DFT results

MgCd2S3 (P3m1, no. 156) by HSE06@PBE => calculated band gap 2.41 eV
CdGeAs2 (P3m1, no. 156), at 2 gigapascals by PBE+D3 => volume 25.3 Å³/atom
Ti3Bi (P63/mmc) by DFT (PBEsol) (remark: doubtful: differences from other cells or methods may come from unequal k-meshes, smearings or other settings) => lowest optical phonon at the zone centre (negative if imaginary) 36.00 cm⁻¹
MgZn2O3 (P3m1, no. 156), -3% uniaxial strain parallel to [1-100] by HSE06@PBE => calculated band gap 3.03 eV; vs experiment: MgZn2O3 (alloy, P63mc): band gap 3.99 eV (film, optical transmission)
wurtzite SiGe, (11-20) biaxial strain, ε = +2.4% by DFT (PBEsol) => lattice constant a 3.975 Å, lattice constant c 6.617 Å, density 3.759 g/cm³, mean distance to the nearest neighbour 2.419 Å, shortest distance from Ge to its first shell of neighbours 2.419 Å, longest distance from Ge to its first shell of neighbours 2.465 Å
Sr3SnTiO7 (I4mm) by MACE-MPA-0 (machine-learned potential) => volume 14.0 Å³/atom
WMoS4 (Pmma), at 2 GPa by PBE+D3(BJ) => longest distance from S to its first shell of neighbours 2.400 Å, change in volume -3.328 %
Ta4Si3Ge (Pmmm), at 10 GPa by DFT (PBE) => volume 15.4 Å³/atom
SnSi5C6 (P31m, no. 157) by GFN1-xTB (tight binding) (remark: without LO-TO splitting) => highest zone-center phonon frequency 806 cm-1
SrClI (F-43m, no. 216) by DFT (PBEsol) => static dielectric constant 10.8
ferroelectric LiTaO3 (R3c, no. 161), -1.5% uniaxial strain parallel to [11-20] by PET-MAD-S 1.6+D3(BJ) (machine-learned potential) (remark: without LO-TO splitting) => highest zone-center phonon frequency 916 cm-1
In2AlGaSb4 (R3m, no. 160) by PET-OMat-S (machine-learned potential) => formation energy -0.11 eV/atom
Ga5AlN6 (Cm) by HSE06@PBE => calculated smallest direct gap 3.375 eV
NiSi2 (Fm-3m, no. 225) by DFT (PBEsol) => volume 13.0 Å³/atom; vs experiment: volume 13.17 Å³/atom (diffraction)
AlB3N2As2 (R3m, no. 160) by DFT (PBEsol) => formation energy -0.30 eV/atom
Pd3Ag3Sn2 (Pmm2, no. 25), constrained to the Ni3Ag3Sn2 lattice by DFT-LDA => mean distance to the nearest neighbour 2.710 Å, mean distance from the Pd site to its 12 nearest neighbours 2.754 Å
SnC (P3m1, no. 156) by MACE-MPA-0 (machine-learned potential) => volume 16.2 Å³/atom
Mg2SnGeO6 (R3) by DFT (PBE) => lowest optical phonon at the zone centre (negative if imaginary) 196.2 cm⁻¹, mean electronic relative permittivity 4.161, long-wavelength refractive index (mean over directions) 2.040, birefringence (extraordinary less ordinary index) 0.019
YScInN3 (Cmcm) by DFT (PBEsol) => formation energy -1.42 eV/atom
NbMoAs2 (Pmm2, no. 25), biaxially strained by +3% in the (010) plane, cell otherwise fixed by DFT (PBEsol) => density of states within about 0.2 eV of the Fermi level 0.470 states/eV per atom, mean Fermi velocity 3.481 10⁵ m/s, energy relative to the unstrained cell 31.12 meV/atom, mean in-plane stress, positive in tension 9.655 GPa
ZrCS (C2/m, no. 12), biaxially strained by +2% in the (001) plane, cell otherwise fixed by DFT (PBE) => calculated band gap 0.00 eV
CoCO3 (R-3c), +1.5% uniaxial strain along [0001] by CHGNet 0.3.0 (machine-learned potential) => energy relative to the unstrained cell 0.157 meV/atom, uniaxial stress, positive in tension 0.416 GPa
WTiO4 (I-4m2, no. 119) by SCAN => density of states within about 0.2 eV of the Fermi level 0.320 states/eV per atom
Zr4NbN5 (R-3m, no. 166) by SCAN (remark: doubtful: it includes the strain energy of another functional's geometry) => formation energy -1.81 eV/atom
Ge4SSeTe2 (C2/m, no. 12) by DFT-LDA (remark: doubtful: the gap is so narrow that the bands may be crossed or inverted) => calculated smallest direct gap 0.056 eV
RhCu (Pmma, no. 51), -1.2% uniaxial strain parallel to [010] by MACE-MPA-0 (machine-learned potential) => energy relative to the unstrained cell 0.994 meV/atom, uniaxial stress, positive in tension -2.071 GPa
Al4As3P (P-43m, no. 215) by DFT-LDA => hole mass (harmonic mean over directions) 0.259 m_e, shear modulus (Hill average) 42.66 GPa, Young's modulus (Hill average) 108.5 GPa, elastic constant C11 117.8 GPa, elastic constant C12 60.19 GPa
FeMn2Ni (P4/mmm) by DFT (PBE) => formation energy 0.07 eV/atom
Pb2SSe (R-3m, no. 166) by GW (G0W0@PBEsol) => calculated smallest direct gap 0.627 eV; vs experiment: PbS0.5Se0.5 (alloy, Fm-3m): band gap 0.33 eV (300 K)
BiTeCl (P6_3mc, no. 186) by r2SCAN+D3(BJ) => calculated smallest direct gap 1.557 eV; vs experiment: band gap 0.7 eV (polar hexagonal layered, optical spectroscopy)
CaMg2N2 (P-3m1) by DFT (PBE) => shear modulus (Hill average) 73.12 GPa, Young's modulus (Hill average) 176.8 GPa, elastic constant C11 212.1 GPa, elastic constant C12 60.12 GPa, elastic constant C13 51.67 GPa
ZrSSe, 2D sheet, strained +2% along both in-plane axes by DFT-LDA (remark: doubtful) => ionization energy 5.90 eV